First-principles data

According to mTASK, CuRu9Fe2 (space group P4/mmm, #123) (remark: doubtful) has a calculated band gap of 0.00 eV. According to DFT-PBEsol, Mn2LaSi2N (space group Cmmm, #65) has a volume of 13.9 Å³/atom. At the rev-vdW-DF2 level, gray As (-1.2% biaxial strain in the (0001) plane) shows a volume of 21.8 Å³/atom. When unstrained As (R-3m) is measured, the volume is 21.33 Å³/atom (78 K, diffraction). At the rev-vdW-DF2 level, SnCaCl4 (space group C2/m, #12) (+1.2% biaxial strain in the (100) plane) shows a calculated smallest direct gap of 2.998 eV. According to DFT-r2SCAN, D03 Fe3Si (-1.5% uniaxial strain along [111]) has a density of states within about 0.2 eV of the Fermi level of 0.709 states/eV per atom, a mean Fermi velocity of 4.083 10⁵ m/s, a spin polarisation near the Fermi level of -39.79 % and a largest spin moment on one atom of 2.649 μB. In experiments on unstrained Fe3Si (Cu2MnAl type, Fm-3m), the ordered moment is 2.15 μB (for Fe, Fe II site). At the r2SCAN+D3(BJ) level, POCl3 (space group Pmn21, #31) (at 4.5 GPa) shows an onset of strong absorption (10 per μm) of 5.815 eV, a reflectance at 589 nm of 8.758 %, a refractive index at 589 nm of 1.841, an extinction coefficient at 589 nm of 0.000, a refractive index at 193 nm of 2.261 and an extinction coefficient at 193 nm of 0.352. According to r2SCAN+D3(BJ), C6H10N2O4 (space group Ibam, #72) (at 1.5 GPa) (remark: without LO-TO splitting) has a top optical phonon of 3243 cm-1. At the BEEF-vdW level, CSe2 (space group Cmce, #64) shows an onset of strong absorption (10 per μm) of 2.665 eV, a reflectance at 589 nm of 20.57 %, a refractive index at 589 nm of 2.660, an extinction coefficient at 589 nm of 0.000, a refractive index at 193 nm of 1.499 and an extinction coefficient at 193 nm of 0.059.